compound & space group & system & method & remark & result & measured \\
\hline
HgPbSSe & Cm & - & MACE-MPA-0 (machine-learned potential) & without LO-TO splitting & top zone-centre optical mode 235 1/cm & - \\
Lu2ScNbO7 & Cmcm & - & PBEsol & - & formation energy per atom -3.29 eV/atom & - \\
magnesium metasilicate post-perovskite & - & -2% (001) biaxial strain & PBEsol & - & median energy of optical transitions 13.29 eV; elastic strain energy 11.46 meV/atom; mean in-plane stress σ_∥ (positive = tensile) -11.17 GPa & - \\
Cs2I5Sc & P4/mmm & uniaxial strain ε = -0.75% along [001] & DSH & - & computed E_g 4.63 eV & - \\
Ga2Ir3Ti5 & P3m1 & - & mBEEF & - & D(E) averaged from about 0.2 eV below to about 0.2 eV above E_F 0.989 states/eV per atom & - \\
HgPbSe4Sn2 & Imma & Imma-type order, 62% pairs of dissimilar atoms & HSE06 & doubtful & D(E) averaged from about 0.4 eV below to about 0.4 eV above E_F 0.145 states/eV per atom & - \\
Ag7Ir & Fm-3m & at 12 gigapascals & LDA & - & computed E_g 0.00 eV & - \\
ordered PtGeTe0.5Se0.5 & P21 & uniaxially strained by +2% along [010], zero transverse strain & evGW0@r2SCAN & - & computed E_g 0.73 eV & - \\
Ag2Au6Mn & C2/m & +1.2% (100) biaxial strain & MGGAC & - & D(E) averaged from about 0.2 eV below to about 0.2 eV above E_F 0.277 states/eV per atom; spin polarization near E_F 1.31 %; maximum local spin moment 4.304 Bohr magnetons & - \\
C2Ga2NbZr3 & P-3m1 & - & PBEsol & - & D(E) averaged from about 0.4 eV below to about 0.4 eV above E_F 0.374 states/eV per atom & - \\
BN4ScY2 & I-4m2 & - & vdW-DF2 & - & D(E) averaged from about 0.2 eV below to about 0.2 eV above E_F 0.049 states/eV per atom & - \\
Se8SnV2Zr & P-3m1 & FM spin arrangement & rev-vdW-DF2 & - & atomic volume 22.8 Å^3/atom & - \\
NiPd4 & R-3m & AFM, alternating (11-20) planes & PBEsol & - & atomic volume 13.8 Å^3/atom & - \\
Pd4In3Sn3 & P-1 & - & PET-OMat-S (machine-learned potential) & - & incompressibility 78 GPa & - \\
Au3Cu3Pd2 & P2/m & - & EAM (force field) & - & incompressibility 154 GPa & - \\
ORbS2V2 & P4/mmm & at the lattice parameters of CsV2S2O & HSE06 & - & D(E) averaged from about 0.4 eV below to about 0.4 eV above E_F 0.150 states/eV per atom; maximum local spin moment 1.857 Bohr magnetons & - \\
Al5As3NP & Imm2 & at the lattice parameters of Ga5NPAs3 & HSE06 & - & computed E_g 1.63 eV & - \\
Ga3PAs2 & I-4m2 & - & PBEsol & - & atomic volume 21.8 Å^3/atom & - \\
BiInS2 & C2/m & - & SevenNet-0 (machine-learned potential) & - & lowest q = 0 optical phonon frequency ν_opt (minus sign if imaginary) 19.13 1/cm & - \\
magnesium metastannate & P4mm & at the lattice parameters of MgTiO3 & LDA & doubtful & m_h* (harmonic average over directions) 1.769 mₑ & - \\
C9H5F3MoO3 & P1 & at 4 gigapascals & r2SCAN+D3(BJ)-ATM & - & atomic volume 9.9 Å^3/atom & C9H5F3MoO3 (P1) at ambient pressure: volume 12.06 Å³/atom (123 K, diffraction) \\
As4Co3IrTi4 & P-43m & - & PBEsol & - & atomic volume 14.9 Å^3/atom & - \\
Ta3Nb4 & R3m & - & SevenNet-0 (machine-learned potential) & - & G_VRH 9.11 GPa; modulus of elasticity (Hill average) 26.90 GPa; stiffness matrix element C11 193.2 GPa; stiffness matrix element C12 172.1 GPa; stiffness matrix element C13 182.6 GPa; stiffness matrix element C33 190.7 GPa & - \\
AgAlMg2S4 & I-4 & - & SOGGA11 & - & atomic volume 22.6 Å^3/atom & - \\